First-principles data

crystal & space group & theory & remark & calculated band-gap energy [eV] & expt. \\
\hline
NaNiO2 & P2/c & r²SCAN+U & - & 1.00 & - \\
RbAs$_{3}$O$_{4}$Cl$_{2}$ & P1, #1 & r²SCANh & - & 4.96 & - \\
K$_{2}$Pb$_{2}$Se$_{3}$ & C2/c, #15 & HSE06 hybrid DFT & - & 1.98 & - \\
CaMgPb & F$\bar{4}$3m, #216 & HSE06 hybrid DFT & - & 0.90 & - \\
La$_{4}$Rh$_{3}$ & I$\bar{4}$3d, #220 & DFT (PBE) & - & 0.00 & - \\
AgAuBr$_{4}$ & C2/c, #15 & DD-r²SCANH with spin-orbit coupling & - & 1.32 & - \\
Li$_{3}$SbSI$_{4}$ & P2$_{1}$, #4 & HSE06 hybrid DFT & - & 2.88 & - \\
HfTa$_{2}$O$_{6}$F$_{2}$ & Cmm2, #35 & HSE06 hybrid DFT & - & 4.67 & - \\
Mn$_{2}$TlAsTe & P4/mmm, #123 & HSE06 hybrid DFT & - & 1.02 & - \\
KBaRuO$_{4}$ & P4/nmm, #129 & r2SCAN meta-GGA & - & 0.44 & - \\
WMo4B3 & I4/mcm & DFT (PBE) & - & 0.00 & - \\
WCl4 & Ccc2 & r²SCAN+U+rVV10 & - & 1.25 & - \\
CrWO4 & C2/m & HSE06 hybrid DFT & - & 1.84 & - \\
AgYTe$_{2}$ & R$\bar{3}$m, #166 & r2SCAN meta-GGA & - & 1.18 & - \\
Rb$_{3}$CoS$_{3}$ & C2/m, #12 & r2SCAN meta-GGA & - & 0.83 & - \\
Mg$_{3}$SiTe & P4/nmm, #129 & r2SCAN meta-GGA & - & 1.20 & - \\
CdZn$_{2}$F$_{6}$ & R$\bar{3}$, #148 & HSE06 hybrid DFT & - & 5.91 & - \\
Li4Ru5Ge3 & P3m1 & r2SCAN meta-GGA & - & 0.00 & - \\
RbMnP & P4/nmm, #129 & HSE06 hybrid DFT & - & 1.80 & - \\
Fe$_{2}$V$_{2}$MoO$_{11}$ & P3, #143 & r²SCAN+U & - & 2.36 & - \\
K$_{2}$Ag$_{2}$GeSe$_{4}$ & Fddd, #70 & HSE06 hybrid DFT & - & 2.03 & K2Ag2GeSe4 (orthorhombic): band gap 2.0 eV \\
Na$_{2}$NiFeO$_{4}$ & P2/m, #10 & r2SCAN meta-GGA & - & 0.00 & - \\
RbBrF$_{4}$ & I4/mcm, #140 & HSE06 hybrid DFT & - & 5.15 & - \\
Na$_{6}$VI$_{8}$ & Fm$\bar{3}$m, #225 & r²SCAN+rVV10 & - & 2.34 & - \\
ordered Cs$_{0.5}$Rb$_{0.5}$I & P4/mmm, #123 & HSE06 hybrid DFT & - & 4.75 & - \\
LuB$_{3}$O$_{6}$ & C2, #5 & r2SCAN meta-GGA & - & 5.56 & - \\
S$_{8}$O & P2$_{1}$, #4 & r²SCAN+D4 & - & 2.58 & - \\
Tm$_{2}$O$_{3}$ & C2/m, #12 & HSE06 hybrid DFT & 4f levels left out & 5.87 & Tm2O3 (Ia-3): band gap 5.4 eV \\
Rb$_{2}$NaIrF$_{6}$ & Fm$\bar{3}$m, #225 & HSE06 hybrid DFT & - & 4.58 & - \\
CsTaN$_{2}$ & I$\bar{4}$2d, #122 & an optimally tuned hybrid with spin-orbit coupling & - & 3.37 & CsTaN2 (Fd-3m): band gap 2.2 eV (powder, diffuse reflectance) \\
Cs$_{2}$LiCoCl$_{6}$ & P$\bar{3}$m1, #164 & HSE06 hybrid DFT & - & 3.49 & - \\
YCuCl$_{4}$ & Pc, #7 & r²SCAN+D4 & - & 2.73 & - \\